{"compound": "Na2GaAlC2", "space_group": "P-4m2, #115", "method": "r²SCAN", "magnetic moment per atom [μB/atom]": 0.00}
{"compound": "NaMn4As3", "space_group": "P4/mmm", "method": "r²SCAN", "maximum atomic magnetic moment μ_max [μ_B]": 3.93, "saturation magnetisation μ_0M_s [T]": 0.00, "energetic preference for ferromagnetism over the lowest-lying alternative ordering [meV per magnetic atom]": -372}
{"compound": "Cs2ScIO6", "space_group": "Fm-3m", "method": "r²SCAN+rVV10", "mean atomic volume [A^3/atom]": 14.3}
{"compound": "KTaF6", "space_group": "Fm-3m, #225", "method": "r²SCAN", "bulk modulus B [GPa]": 16}
{"compound": "RbBrCl4", "space_group": "I4/mcm, #140", "method": "r²SCAN+rVV10", "ΔHf [eV per atom]": -0.85}
{"compound": "SrAgSeF", "space_group": "P4/nmm, #129", "method": "HSE06", "ΔHf [eV per atom]": -2.18}
{"compound": "BaCd2P2", "space_group": "Pnma, #62", "measured": "BaCd2P2 (P-3m1): band gap 1.51 eV (extrapolated with Varshni's formula, for 0 K, by photoluminescence)", "method": "HSE06", "theoretical direct band gap [eV]": 1.25}
{"compound": "NaBeN", "space_group": "Cmce, #64", "method": "r²SCAN+rVV10", "ΔHf [eV per atom]": -0.78}